Calculations on K<sub>4</sub>Sb<sub>2</sub>Zn (No. 166) with PBE yield a calculated band gap of 0.89 eV.

With DD-r2SCANH with spin-orbit coupling, we obtain for ilmenite-type O<sub>3</sub>SnTi (No. 148) a calculated band gap of 2.27 eV. As measured, it has a band gap of 1.82 eV (powder, diffuse reflectance).

With r²SCAN, we obtain for CuFeLa<sub>2</sub>O<sub>6</sub> (No. 148) a largest atomic moment of 3.48 μB, a magnetisation of 0.30 T and a lead of parallel spins over the best other order of 114 meV per magnetic atom.

Calculations on FeGd<sub>3</sub>O<sub>6</sub> (No. 36) with PBE yield a density of 7.34 g/cm³, an energy above competing phases of -12 meV/atom and a cohesive energy of 6.40 eV/atom.

Calculations on AcCs<sub>3</sub>F<sub>6</sub> (No. 146) with HSE06 yield a calculated least direct gap of 7.43 eV.

Calculations on BaCu<sub>2</sub>Te<sub>2</sub> (No. 62) with r2SCAN+rVV10 yield a density of 6.81 g/cm³, an energy above competing phases of 16 meV/atom and a cohesive energy of 3.97 eV/atom.

Calculations on CuFe<sub>2</sub>Li<sub>7</sub>O<sub>10</sub> (No. 2) with r2SCAN+U yield a volume of 8.3 Å³/atom.

With HSE06, we obtain for KNOSi (No. 29) a calculated band gap of 5.64 eV.

With r²SCAN, we obtain for La<sub>2</sub>MnO<sub>6</sub>Pd (No. 14) a calculated least direct gap of 1.02 eV.

Calculations on Ac<sub>7</sub>Cl<sub>25</sub>K<sub>4</sub> (No. 6) with HSEsol yield a net moment of 0.00 μB/atom.

Calculations on BaBr<sub>4</sub>Cs<sub>2</sub> (No. 81) with r2SCAN+rVV10 yield a net moment of 0.00 μB/atom.

With HSEsol, we obtain for K<sub>2</sub>Li<sub>2</sub>S<sub>4</sub>Ti (No. 68) a volume of 22.7 Å³/atom.

With rev-vdW-DF2, we obtain for PdICl (P21/c) a density of 5.45 g/cm³ and an energy above competing phases of -1 meV/atom.

With r²SCAN, we obtain for HfBeGa (P63/mmc) a net moment of 0.00 μB/atom.

With r²SCAN, we obtain for C<sub>4</sub>N<sub>4</sub>OsPb<sub>2</sub> (No. 139) a density of 4.79 g/cm³, an energy above competing phases of 311 meV/atom and a cohesive energy of 5.46 eV/atom.

Calculations on AlO<sub>6</sub>Pb<sub>2</sub>Sb (No. 146) with r2SCAN+rVV10 yield an energy of formation of -1.96 eV/atom.

Calculations on silicon tetrabromide (No. 14) with r2SCAN+D4 yield an energy of formation of -0.90 eV/atom.

Calculations on TiS2 (Pbcn) with PBE yield a volume of 19.3 Å³/atom. In experiments on TiS2 (C2/m), the volume is 39.12 Å³/atom (diffraction).

Calculations on rubidium manganese bromide (No. 221) (element: Mn) with r2SCAN+U+V (U and V by linear response) yield a largest moment of an atom by r2SCAN+U+V of 4.59 μB.

Calculations on Zr2Al (Fddd) with r²SCAN yield a volume of 21.1 Å³/atom.

With r²SCAN, we obtain for chromium antimonate (No. 109) a largest atomic moment of 2.38 μB, a magnetisation of 0.00 T and a lead of parallel spins over the best other order of -13.7 meV per magnetic atom.

With r²SCAN, we obtain for I<sub>6</sub>K<sub>2</sub>Os (No. 14) a density of 4.79 g/cm³, an energy above competing phases of 52 meV/atom and a cohesive energy of 2.65 eV/atom.

With r²SCAN, we obtain for As<sub>2</sub>Co<sub>2</sub>Ni<sub>2</sub>Rb (No. 166) a net moment of 0.00 μB/atom.

Calculations on NiPt<sub>3</sub>S<sub>4</sub> (No. 84) with HSE06 yield a calculated band gap of 1.41 eV.

Calculations on Cs<sub>4</sub>O<sub>12</sub>Pu<sub>3</sub> (No. 71) with PET-OMat, harmonic, on a structure that the potential relaxed and DFT didn't yield a lowest optical phonon at Γ (negative if imaginary) by a learned potential of 37 cm⁻¹, a highest phonon at Γ without the LO shift by a learned potential of 777 cm⁻¹, a lowest phonon among the waves that double the cell (negative if imaginary) by a learned potential of -152 cm⁻¹, a most imaginary phonon (negative, or 0 if there is none) by a learned potential of -152 cm⁻¹ and a top of the phonon spectrum by a learned potential of 805 cm⁻¹.

With r2SCAN+rVV10, we obtain for ScPaF8 (Pm-3m) a volume of 12.6 Å³/atom.

Calculations on AsB<sub>2</sub>BiO<sub>6</sub> (No. 5) with HSE06 yield a calculated band gap of 4.57 eV.

With r2SCAN+rVV10, we obtain for Br<sub>6</sub>NbTe<sub>2</sub> (No. 2) a volume of 33.9 Å³/atom.

Calculations on RbS<sub>2</sub>Tb (No. 166) with r2SCAN+rVV10 yield a volume of 27.2 Å³/atom. Experimentally, it has a volume of 27.48 Å³/atom (293 K, diffraction).

Calculations on double perovskite O<sub>6</sub>ScSr<sub>2</sub>Ta (No. 14) with r²SCAN yield a bulk modulus of 165 GPa.

With r2SCAN+D4, we obtain for Bi<sub>2</sub>Ge<sub>2</sub>PoTe<sub>4</sub> (No. 156) an energy of formation of -0.12 eV/atom.

With r2SCAN+U, we obtain for Ga<sub>2</sub>O<sub>8</sub>V<sub>3</sub> (No. 12) a volume of 11.3 Å³/atom.